{"formula": "intermetallic Ba2Zn", "sg": "No. 140", "xc": "HSE", "bulk modulus B [GPa]": 13}
{"formula": "intermetallic La2InSn", "sg": "No. 123", "xc": "PET-MAD-S 1.6 (machine-learned potential)", "lowest ω_opt(Γ) (< 0 if imaginary) [cm^-1]": 48.74}
{"formula": "intermetallic Mo5IrAl2", "sg": "No. 115", "xc": "GGA-PBEsol", "bulk modulus B [GPa]": 245}
{"formula": "Ti4PtLi", "sg": "P4/mmm", "xc": "PET-OMat-S (machine-learned potential)", "bulk modulus B [GPa]": 64}
{"formula": "intermetallic W3Mo5", "sg": "No. 229", "case": "lattice parameters set to Nb3Mo5 values", "xc": "r²SCAN", "average distance from each atom to its closest neighbor [angstrom]": 2.773, "average W-site bond length (8 nearest neighbors) [angstrom]": 2.773}
{"formula": "Zn2PSe4", "sg": "No. 121", "xc": "r2SCAN+rVV10+SOC", "cell volume per atom [Å3/atom]": 23.2}
{"formula": "NaRa2O6Br", "sg": "No. 225", "xc": "GGA-PBEsol", "remark": "without LO-TO splitting", "maximum zone-center phonon frequency (no LO-TO splitting) [cm^-1]": 627}
{"formula": "Ga2TeS", "sg": "No. 164", "case": "[1-100]–[0001] shear strain: +6.75%", "xc": "HSEsol", "calculated minimum direct band gap [eV]": 1.389}
{"formula": "vanadium gallium germanide (V4GaGe)", "sg": "No. 123", "case": "biaxially strained by +2% in the (001) plane", "xc": "HSE", "D(E) averaged from about 0.2 eV below to about 0.2 eV above EF [states/eV per atom]": 0.423, "energy relative to the unstrained structure [meV per atom]": 11.12, "mean in-plane stress σ∥ (positive = tensile) [GPa]": 6.453}
{"formula": "strontium cadmium silicide (SrCdSi)", "sg": "No. 119", "xc": "r²SCAN", "density [g/cm^3]": 4.737, "average distance from each atom to its closest neighbor [angstrom]": 2.809, "a [angstrom]": 4.522, "lattice constant c [angstrom]": 15.64, "average Cd-site bond length (3 nearest neighbors) [angstrom]": 2.679}
{"formula": "barium silver arsenide (BaAg2As4)", "sg": "No. 70", "xc": "r²SCAN", "bulk modulus B [GPa]": 36}
{"formula": "intermetallic TaIr2", "sg": "No. 63", "xc": "PET-OMat-S (machine-learned potential)", "polycrystalline shear modulus in the Voigt-Reuss-Hill approximation [GPa]": 107.8, "Young's modulus E in the Hill approximation [GPa]": 286.0, "Poisson's ratio νH in the Hill approximation": 0.327, "polycrystalline longitudinal sound velocity [km s⁻¹]": 4.573, "transverse sound velocity vt of the polycrystalline aggregate [km s⁻¹]": 2.317, "ΘD (elastic) [K]": 309.5}
{"formula": "ZrPt2S2Te4", "sg": "No. 156", "case": "biaxially strained by +0.75% in the (0001) plane", "xc": "LDA", "calculated band gap Eg [eV]": 0.00}
{"formula": "ZrSn2S2Se4", "sg": "P3m1", "xc": "HSE", "remark": "doubtful: it includes the strain energy of another functional's geometry", "E_f [eV/atom]": -0.77}
{"formula": "V4CN3", "sg": "Pmm2", "xc": "MACE-MPA-0 (machine-learned potential)", "lowest ω_opt(Γ) (< 0 if imaginary) [cm^-1]": 167.5}
{"formula": "TiTa2NbC4", "sg": "P4/mmm", "xc": "SevenNet-l3i5 (machine-learned potential)", "remark": "without LO-TO splitting", "maximum zone-center phonon frequency (no LO-TO splitting) [cm^-1]": 666}
{"formula": "intermetallic CoPt2", "sg": "No. 71", "case": "lattice parameters set to RhPt2 values", "xc": "HSE", "lowest ω_opt(Γ) (< 0 if imaginary) [cm^-1]": 93.02}
{"formula": "SnSi5C6", "sg": "No. 156", "case": "biaxially strained by -1.6% in the (0001) plane", "xc": "r²SCAN", "cell volume per atom [Å3/atom]": 10.9}
{"formula": "InAsO4", "sg": "No. 65", "xc": "HISS", "calculated band gap Eg [eV]": 3.48}
{"formula": "Ga6P3As2Sb", "sg": "No. 25", "xc": "GGA-PBEsol", "bulk modulus B [GPa]": 73}
{"formula": "Ge2N2O", "sg": "No. 36", "xc": "GGA-PBEsol", "remark": "without LO-TO splitting", "maximum zone-center phonon frequency (no LO-TO splitting) [cm^-1]": 882}
{"formula": "Ga3Al2AsBi4", "sg": "Imm2", "xc": "r²SCAN", "remark": "without LO-TO splitting", "maximum zone-center phonon frequency (no LO-TO splitting) [cm^-1]": 316}
{"formula": "Ca3SeC3", "sg": "No. 187", "case": "-2.25% strain along [0001], no Poisson relaxation", "xc": "B3LYP", "calculated band gap Eg [eV]": 2.46}
{"formula": "Cu4SnSiS6", "sg": "Cm", "experiment": "Cu2Sn0.5Si0.5S3 (alloy, Cc): band gap = 1.4 eV", "xc": "evGW0@r2SCAN", "calculated minimum direct band gap [eV]": 0.906}
{"formula": "GaAl4As4Sb", "sg": "No. 119", "xc": "PET-OMat-S (machine-learned potential)", "polycrystalline shear modulus in the Voigt-Reuss-Hill approximation [GPa]": 36.18, "Young's modulus E in the Hill approximation [GPa]": 90.75, "stiffness matrix element C11 [GPa]": 116.1, "stiffness matrix element C12 [GPa]": 23.70, "stiffness matrix element C13 [GPa]": 44.87, "stiffness matrix element C33 [GPa]": 94.04}
{"formula": "Ti2NAs", "sg": "No. 194", "case": "lattice parameters set to Ti2NP values", "xc": "GGA-PBEsol", "electron-phonon resistivity at 300 K [uOhm cm]": 18.9}
{"formula": "lithium magnesium zinc hydride (Li2MgZnH6)", "sg": "No. 146", "xc": "MACE-MPA-0 (machine-learned potential)", "ΘD (elastic) [K]": 477.5}
{"formula": "hexagonal FeGe", "sg": "P6/mmm", "case": "-1.5% biaxial strain in the (10-10) plane", "experiment": "unstrained FeGe (P213): volume = 12.89 Å³/atom (diffraction)", "xc": "MACE-MPA-0 (machine-learned potential)", "cell volume per atom [Å3/atom]": 13.9}
{"formula": "intermetallic Zr2PdAl3", "sg": "No. 166", "case": "+3% [1-100] uniaxial strain", "xc": "HSE", "lowest ω_opt(Γ) (< 0 if imaginary) [cm^-1]": 110.5}
{"formula": "magnesium cadmium sulfide (MgCdS2)", "sg": "No. 141", "xc": "HSE", "a [angstrom]": 5.332, "lattice constant c [angstrom]": 10.70, "density [g/cm^3]": 4.384, "average distance from each atom to its closest neighbor [angstrom]": 2.610, "average distance from S to its 6 nearest neighbors [angstrom]": 2.670}
{"formula": "intermetallic RuPt5", "sg": "No. 65", "xc": "BLYP+SOC", "D(E) averaged from about 0.2 eV below to about 0.2 eV above EF [states/eV per atom]": 1.473}
{"formula": "cesium rubidium lithium fluoride (Cs2Rb3LiF6)", "sg": "No. 5", "xc": "GGA-PBEsol", "cell volume per atom [Å3/atom]": 22.4}